Ba3Cu2Al2F16 (P21): calculated and measured properties

Volume. Calculations give 13.45 Å³/atom with DFT-r2SCAN and 13.43 Å³/atom with r²SCAN+U. Measurements give 13.51 Å³/atom (diffraction).